Calculated properties

With mBEEF, we obtain for AuNiZr₂ (Pmc2₁, No. 26) (remark: doubtful: it includes the strain energy of another functional's geometry) an enthalpy of formation of -0.59 eV/atom.

With GFN1-xTB (tight binding), we obtain for Zr3Se2 (I4/mmm) (at 1.5 GPa) a mean density of states in a window of roughly ±0.2 eV centred on EF of 3.148 states/eV per atom.

With rev-vdW-DF2, we obtain for Ge₃Se₂Te (P3m1, No. 156) (remark: without LO-TO splitting) a highest optical phonon frequency at Γ of 191 cm⁻¹.

With PBEsol, we obtain for La₂PdPtY₃ (P-1, No. 2) (+1.5% biaxial strain in the (001) plane) an average volume per atom of 27.4 Å3/atom.

With PBEsol+U, we obtain for NiO (R-3m, No. 166) (+0.75% uniaxial strain along [1-100]) an average volume per atom of 8.7 Å3/atom. Experimentally, unstrained NiO (Fm-3m) has a volume of 9.12 Å³/atom (diffraction).

With HSE06, we obtain for B₂NP (P-6m2, No. 187) (Pmm2 order with 0% unlike pairs) (remark: doubtful: it includes the strain energy of another functional's geometry) an energy difference ΔE with respect to the Amm2 ordered configuration of 421.8 meV atom⁻¹.

Calculations on Cd₂NiC₁₀N₄O₈H₁₄Cl₄ (P-1, No. 2) with PET-OMat-S (machine-learned potential) yield a lowest zone-center optical phonon frequency (negative if imaginary) of 48.12 cm⁻¹.

With HSE06, we obtain for LaFe2Ga (P63/mmc) (remark: doubtful: it includes the strain energy of another functional's geometry) an enthalpy of formation of 0.11 eV/atom.

With MACE-MPA-0 (machine-learned potential), we obtain for Ag2SbGaSe4 (Ama2) an enthalpy of formation of -0.25 eV/atom.

Calculations on FeBiO3 (Pm-3m) with r²SCAN (remark: not the ground state) yield an average volume per atom of 11.8 Å3/atom. As measured, FeBiO3 (R3c) has a volume of 12.40 Å³/atom (10 K, diffraction).

Calculations on Ag₁₂Al₅Zn (P-62m, No. 189) with HSE06 yield an average volume per atom of 16.7 Å3/atom.

With PBEsol, we obtain for CrFe₄Ti₆W (I4/mmm, No. 139) an enthalpy of formation of -0.27 eV/atom.

With v2-sregTM, we obtain for Cd3HgS4 (Amm2) (+1.5% biaxial strain in the (010) plane, other dimensions held) a threshold energy for strong absorption (10 per micrometer) of 2.369 eV, a spectral reflectance at 589 nm of 21.05 %, an index of refraction at 589 nm of 2.642, an extinction coefficient k at 589 nm of 0.349, an index of refraction at 193 nm of 2.154 and an extinction coefficient k at 193 nm of 1.519.

With r²SCAN, we obtain for Al₄As₃N (Amm2, No. 38) an average volume per atom of 19.2 Å3/atom.

Calculations on La₂MnNi₃Sn₄ (P-4m2, No. 115) with PET-OMat-S (machine-learned potential) (remark: not the ground state; without LO-TO splitting) yield a highest optical phonon frequency at Γ of 220 cm⁻¹.

With r2SCAN+D3(BJ), we obtain for BrO₂U (Cmcm, No. 63) a net magnetization of 0.25 μB per atom.

Calculations on Ag2SrO2 (P-3m1) with BLYP (remark: without LO-TO splitting) yield a highest optical phonon frequency at Γ of 342 cm⁻¹.

With PET-OMat-S (machine-learned potential), we obtain for Hf3V (Cmcm) a lowest zone-center optical phonon frequency (negative if imaginary) of 45.91 cm⁻¹.

Calculations on LaSe₄V (I4₁/a, No. 88) with optPBE-vdW yield a c13 of 41.46 GPa, a c33 of 66.71 GPa, a c44 of 14.53 GPa, a Hill-averaged Poisson ratio of 0.387, an aggregate compressional wave velocity VP of 3.682 km s⁻¹ and a speed of sound (shear waves, polycrystal) of 1.579 km s⁻¹.

With PBEsol, we obtain for Au₂S₂Sr (P-3m1, No. 164) (remark: doubtful: the cell is unstable against strain in DFT) a c11 of 132.1 GPa, a c12 of 82.15 GPa, a c13 of 25.59 GPa, a c33 of 59.33 GPa and a c44 of -20.19 GPa.

With PBEsol, we obtain for RuV₄W (P4/mmm, No. 123) an average volume per atom of 13.4 Å3/atom.

Calculations on InMn₂Ru (F-43m, No. 216) with LDA yield a net magnetization of 0.27 μB per atom.

With PET-MAD-S 1.6 (machine-learned potential), we obtain for AuCu3Sn4 (C2/m) an enthalpy of formation of -0.02 eV/atom.

Calculations on Al₇InP₈ (P-3m1, No. 164) with GFN1-xTB (tight binding) yield an average volume per atom of 18.0 Å3/atom.